formula  symmetry  case  functional  remark  formation enthalpy [eV atom⁻¹]  experiment
Co2Pt2Rh3  R3m  -  GAM  doubtful: it includes the strain energy of another functional's geometry  0.05  -
Ti2V4MoWGe4  Cm  -  GGA-PBEsol  -  -0.18  -
PdAg2CuSn2  Immm  -  GGA-PBEsol  -  -0.12  -
tetragonal Bi3Se3O2  I4/mmm, #139  -  rev-vdW-DF2  -  -0.77  -
trigonal La6Pt2Au  P-31m, #162  -  PET-OMat-S (machine-learned potential)  -  -0.63  -
rhombohedral Pb4MgS2Se3  R-3m, #166  -  r²SCAN+SOC  -  -0.72  -
hexagonal Ca3Ta2O3S4  P6_3, #173  -  optB86b-vdW  doubtful: it includes the strain energy of another functional's geometry  -2.30  -
monoclinic ordered AlSe0.5S0.5  P2_1/m, #11  -  LDA  -  -0.81  -
trigonal HgSbAs  P3m1, #156  -  HSE06+D3(BJ)  doubtful: it includes the strain energy of another functional's geometry  0.08  -
trigonal MgCu3S3Te  P3m1, #156  -  r²SCAN  -  -0.50  -
orthorhombic SrAu2SiS4  I222, #23  -  HSE  -  -0.89  -
triclinic Fe4Co6Pd5Pt  P-1, #2  -  HSE  doubtful: it includes the strain energy of another functional's geometry  -0.21  -
Pb2SeTe  P3m1  -  optB88-vdW  -  -0.33  -
rhombohedral In2Al2PSb3  R3m, #160  -  r²SCAN  -  -0.25  -
orthorhombic CdHg3STe3  Amm2, #38  -  HSE  -  -0.30  -
monoclinic Lu4AlSiNO8  P2_1/c, #14  -  HSE  -  -3.27  -
cubic LaYMn2Al6  Fm-3m, #225  -  MACE-MPA-0 (machine-learned potential)  -  -0.30  -
orthorhombic BaZn2O3  Immm, #71  -  optB88-vdW  -  -2.08  -
tetragonal CaAuP  I-4m2, #119  -  GGA-PBEsol  -  -0.84  -
BiTe  Fm-3m  -  HSE  doubtful: it includes the strain energy of another functional's geometry  -0.04  BiTe (P-3m1): formation enthalpy -34 kJ/mol (298 K, EMF of concentration cells)
tetragonal AgNi3Al4  P4/mmm, #123  -  rMS-RPBEl  -  -0.52  -
cubic WCr4Al  F-43m, #216  -  PET-OMat-S (machine-learned potential)  -  -0.04  -
AgIn5  I4/mcm  -  r²SCAN  -  -0.01  -
rhombohedral Sc4Pt2PdLi  R-3m, #166  -  r²SCAN  -  -0.98  -
rhombohedral MgHg2Zn2Te5  R3m, #160  -  r²SCAN  -  -0.49  -
tetragonal Sn4CdTe5  I4, #79  -  GGA-PBEsol  -  -0.27  -
monoclinic CoPtPd2Si4  Pm, #6  -  vdW-DF-cx  doubtful: it includes the strain energy of another functional's geometry  -0.61  -
tetragonal Zr4O4TeS3  I4mm, #107  -  SevenNet-0+D3(BJ) (machine-learned potential)  -  -2.42  -
orthorhombic Nb3V3Fe2  Fmmm, #69  Fmmm chemical order, 50% hetero-pairs  PET-OMat-S (machine-learned potential)  -  0.02  -
cubic Li3Ge  Fm-3m, #225  -  GAM  -  -0.11  -
monoclinic C8H7SbO2  P2_1, #4  -  r²SCAN+D3(BJ)  -  -0.09  -
orthorhombic V2Pt3  Cmcm, #63  -  GGA-PBEsol  -  -0.53  -